Calculated properties

According to band alignment in G0W0 (on r2SCAN's bands), the (001) surface plane of MgMoS₄ in P4̄2m has an ionisation energy of the most stable surface (G₀W₀) of 7.07 eV and an electron affinity χ at the G_0W_0 level of 5.23 eV.

At the r2SCAN+U level, WO3 in Fd-3m shows a volume per atom of 16.8 A^3/atom. As measured, WO3 (P21/c) has a volume of 13.24 Å³/atom (diffraction).